{"formula": "SrCuScS3", "sg": "P21/m", "xc": "r²SCAN", "density of states effective mass for electrons [m_0]": 1.1, "Nc at 300 K [cm^-3]": 2.8e+19, "energy distance from the lowest conduction band to the next [eV]": 0.45, "hole effective mass mh* [m_0]": 1.3, "valence-band density-of-states effective mass [m_0]": 2.8, "300 K effective density of valence-band states NV [cm^-3]": 1.2e+20}
{"formula": "KAu2AsS4", "sg": "I222", "xc": "r²SCAN", "r2SCAN band gap without spin-orbit coupling [eV]": 1.09}
{"formula": "Cs₂PaU₂S₆", "sg": "C2/m", "xc": "r²SCAN+rVV10", "electric field gradient Vzz at Cs [×10²¹ V/m²]": -12.4, "EFG asymmetry (Cs)": 0.05, "size of the Cs NMR quadrupolar coupling CQ [MHz]": 1.03, "maximum cesium nuclear quadrupole resonance (NQR) frequency [MHz]": 0.220}
{"formula": "Rb₂AgNbS₄", "sg": "Fddd", "xc": "r²SCAN+rVV10", "elastic stiffness C44 [GPa]": 5.3, "elastic stiffness C55 [GPa]": 6.7, "elastic stiffness C66 [GPa]": 11.8}
{"formula": "YTiRh₂", "sg": "P4/mmm", "xc": "r²SCAN", "Y 4d PDOS at EF (states/eV/Y atom)": 0.65, "Ti 3d PDOS at EF (states/eV/Ti atom)": 1.02, "Rh 4d PDOS at EF (states/eV/Rh atom)": 0.37}
{"formula": "Hf₃Cu₄Ga₂", "sg": "C2/m", "xc": "r²SCAN", "average Bader volume of Hf [Å3]": 14.5, "average Bader volume of Cu [Å3]": 15.8, "average Bader volume of Ga [Å3]": 17.4}
{"formula": "Sr₃LaBi₄Cu₂O₁₂", "sg": "P1", "xc": "r²SCAN+U+rVV10", "density of states at the Fermi energy including spin-orbit interaction [per eV per atom]": 0.10}
{"formula": "K2NiF4-type Sr₂HfO₄", "xc": "r²SCAN", "K0 [GPa]": 133}
{"formula": "Sr₂CrWO₆", "sg": "I4/mmm", "xc": "r²SCAN+U", "ΔE to next VB (same spin) [eV]": 1.61}
{"formula": "La₂Ir₄AuAs₃", "sg": "P-4m2", "xc": "r²SCAN", "ε2 at 3 eV excluding the intraband (Drude) term": 15, "ε2 at 5 eV excluding the intraband (Drude) term": 8.6}
{"formula": "InSe", "sg": "C2/m", "xc": "r²SCAN+rVV10", "pressure derivative of the band gap [meV/GPa]": 24.6, "calculated band gap volume deformation potential [eV]": -0.54, "calculated change in the smallest direct energy gap per unit volumetric strain [eV]": 0.30, "bulk modulus B [GPa]": 21.8, "experiment": "bulk modulus = 44 GPa (equation-of-state fit)"}
{"formula": "Tl3InF6", "sg": "Fm-3m", "xc": "r²SCAN", "number of 6s electrons per thallium atom in filled states": 1.8, "occupied Tl 6s band centre relative to the VBM [eV]": -3.39, "number of 6p electrons per thallium atom in filled states": 0.4, "occupied Tl 6p band centre relative to the VBM [eV]": -3.79, "number of 5s electrons per indium atom in filled states": 0.4, "occupied In 5s band centre relative to the VBM [eV]": -5.89}